RuCs2O2Cl4(100) surface (space group #139), 10.9 Å film by GGA-PBEsol -> surface energy per unit area 0.1 J/m^2
Ga3Al3In2Te4S4 (space group #8) by HSE06+D3 -> ρ 4.389 g/cm³, mean nearest-neighbor separation 2.501 Å, a-axis lattice constant 34.22 Å, b 3.881 Å, c 6.732 Å, ∠(a, c) of the conventional cell 101.3 degrees
SnHgCu2S3Se (space group #8), Cl_Se center, 1 in 4 by r2SCAN+rVV10+SOC (remark: doubtful: it includes the strain energy of another functional's geometry) -> ΔE_sub 0.1 eV
Bi11SnSe9O12 (space group #38) by DFT-LDA (remark: doubtful) -> largest local spin magnetic moment μ_spin 0.001 Bohr magnetons
CsCuO (cesium copper oxide) (space group #139) by r2SCAN+D3(BJ) -> ΔHf -1.1 eV/atom
Co2ZrSi2 (cobalt zirconium silicide) (space group #139), Mn_Zr center, 1 in 5 by SevenNet-0 (machine-learned potential) -> ΔE_sub 2.5 eV
intermetallic Y4Ir4Ga (space group #12), neutral Ir_i center, 27-atom cell, from the pure elements by TM (remark: doubtful: it includes the strain energy of another functional's geometry) -> formation enthalpy 1.2 eV
Ca2LaFeO6 (calcium lanthanum iron oxide) (space group #148), neutral La_Ca center, 40-atom cell, from the pure elements by DFT-LDA (remark: not the ground state; doubtful: it includes the strain energy of another functional's geometry) -> formation enthalpy -2.5 eV
BaMnWO6 (space group P312), neutral Ba interstitial, 27-atom cell by MS-B86bl -> calculated max. energy gap near EF 1.149 eV, calculated E_gap (HOMO-LUMO) 1.149 eV
Mg2ZnWO6 (magnesium zinc tungsten oxide) (space group #146), Ag_Mg center (site 2 of 2), 1 in 8 by PBEsol+SOC -> net spin magnetization integrated over the cell 0.992 Bohr magnetons, largest local spin magnetic moment μ_spin 0.392 Bohr magnetons, largest single-atom μ_orb (magnitude) 0.076 Bohr magnetons
scheelite-type MoCaO4 (space group #88), Ta_Ca center, 1 in 4 by DD-PBE0 (remark: doubtful: the moment doesn't fit the electron count, so bands are partly filled on this k-mesh) -> calculated max. energy gap near EF 2.733 eV, calculated E_gap (HOMO-LUMO) 0.000 eV, net spin magnetization integrated over the cell 2 Bohr magnetons, largest local spin magnetic moment μ_spin 0.498 Bohr magnetons; vs lab value: undoped MoCaO4 (I41/a): band gap 4.76 eV (single crystal, optical absorption edge)
intermetallic CaSn2(11-20) surface (space group #166), 6.6 Å film by DFT-LDA (remark: doubtful: it includes the strain energy of another functional's geometry) -> surface energy per unit area 0.9 J/m^2
Co3Pd3HfGe4 (space group Pm) by HSE -> ΔHf -0.3 eV/atom
Sc2Ag2SnS6 (scandium silver tin sulfide) (space group #12), (010) face, 16.7 Å film by GGA-PBEsol -> IP 5.0 eV
RhAgTe4 (rhodium silver telluride) (space group #10), (100) face, 5.1 Å film by GGA-PBEsol (remark: doubtful) -> electron work function 4.8 eV
intermetallic YPdZn4 (space group #216), Ta_Y center, 1 in 4 by HSE -> near-Fermi-level density of states (DOS, window half-width ≈ 0.4 eV) 0.282 states/eV per atom
CsRbAuCl (cesium rubidium gold chloride) (space group #160), (11-20) face, 14.4 Å film by HSE -> calculated direct gap Eg,dir 3.138 eV
LaRhGe (lanthanum rhodium germanide) (space group #109) by GGA-PBEsol -> mean atomic volume 22 Å3/atom
Ge2Bi2S5 (space group #164), two-dimensional crystal, 1 layer by DFT-LDA -> E_vac − E_CBM 5.4 eV
intermetallic Ru2Co5, (0001) surface slab, about 14 Å thick ({111} on the underlying cubic axes) by PBEsol+DMFT -> largest screened d-shell local moment in the paramagnetic phase 0.809 Bohr magnetons, max. instantaneous d moment 1.633 Bohr magnetons, quasiparticle mass enhancement 2.004
ordered Ta0.75Nb0.25S2 (space group #166) by rVV10 -> mean atomic volume 20 Å3/atom
CaScS2 (space group R-3m), Cd substituting for Ca, 1 in 7 by r²SCAN -> ΔE_sub 3.7 eV
BaFeRhAs2 (space group I-4m2), (100) surface, 4.0 Å film by HSE -> largest local spin magnetic moment μ_spin 3.193 Bohr magnetons
L12 Fe3Ga (space group Pm-3m), Hg substituting for Ga, 25% Hg by HSE -> net spin magnetization integrated over the cell 33.92 Bohr magnetons, largest local spin magnetic moment μ_spin 3.046 Bohr magnetons
intermetallic MgSc2Au4In(11-20) surface (space group #166), 7.0 Å film by SOGGA (remark: doubtful: it includes the strain energy of another functional's geometry) -> surface energy per unit area 1.2 J/m^2
intermetallic CaPdIn4 (space group #11), neutral Va_In center (next to 3 Ca, 6 In and 3 Pd), 24-atom cell by DFT-LDA -> near-Fermi-level density of states (DOS, window half-width ≈ 0.4 eV) 0.445 states/eV per atom
Sc5TeSe5 (space group #2), Cl_Se center (site 3 of 3), 1 in 15 by r²SCAN -> ΔE_sub 0.4 eV
anti-ThCr2Si2-type BiLa2O2, B_O center, 1 in 10 by DFT-LDA (remark: doubtful: it includes the strain energy of another functional's geometry) -> ΔE_sub 8.7 eV
TiTaSi (titanium tantalum silicide) (space group #129) by r2SCAN+SOC -> near-Fermi-level density of states (DOS, window half-width ≈ 0.2 eV) 0.520 states/eV per atom
Y2Sc3In2N7 (yttrium scandium indium nitride) (space group #160), Zr_Sc center (site 3 of 3), 1 in 9 by GGA-PBEsol (remark: doubtful: it relaxed to a cell whose proportions differ from the given one's by over 8%) -> calculated max. energy gap near EF 0.527 eV, calculated E_gap (HOMO-LUMO) 0.000 eV
AgSnInSe3 (silver tin indium selenide) (space group #63) by r²SCAN -> calculated max. energy gap near EF 0.896 eV, calculated E_gap (HOMO-LUMO) 0.896 eV
intermetallic Pt2AuAg3 (space group #164) by GAM -> near-Fermi-level density of states (DOS, window half-width ≈ 0.4 eV) 0.369 states/eV per atom